Computed values

PdAuSn4 in P4/mmm by DFT-PBEsol → lattice constant a 4.620 Å, lattice constant c 6.621 Å, density 9.146 g/cm³, mean distance to the nearest neighbour 2.820 Å
Gd2Cu2S5 in P42/m by DFT-r2SCAN → bulk modulus 78 GPa
Sc2MnCo3 in P-3m1 by rVV10+SOC → net magnetic moment 0.76 μB/atom
ZrNi2Si2 in I4/mmm by MACE-MPA-0 (machine-learned potential) → volume 13.8 Å³/atom; vs expt.: volume 13.61 Å³/atom (diffraction)
Co3Fe5 in Pmm2 by PBEsol+DMFT → calculated band gap 0.00 eV
In in Im-3m by AM05 → volume 25.8 Å³/atom; vs expt.: In (I4/mmm): volume 25.49 Å³/atom (diffraction)
YInHf2O7 in Imma, at the lattice parameters of YInIr2O7 by DFT-r2SCAN → elastic Debye temperature 502.5 K
Lu2Pb2O7 in Fd-3m, at 4 GPa by DFT-r2SCAN → volume 13.2 Å³/atom
SbAsSe in P4/nmm by mBEEF → formation energy 0.16 eV/atom
Fe3SnCd2 in P4/mmm, at the lattice parameters of Fe3GaCd2 by DFT-PBEsol → density of states within about 0.2 eV of the Fermi level 0.986 states/eV per atom, spin polarisation near the Fermi level -59.79 %, largest spin moment on one atom 2.461 μB, orbital moment of the most magnetic element 0.073 μB
TiNi2Si6 in Immm by MACE-MPA-0 (machine-learned potential) → volume 14.1 Å³/atom
NiZn7 in Fm-3m, (111)-plane biaxial strain: -3.6%, cell clamped out of plane by DFT-r2SCAN → mean distance to the nearest neighbour 2.561 Å, shortest distance from Ni to its first shell of neighbours 2.561 Å, longest distance from Ni to its first shell of neighbours 2.625 Å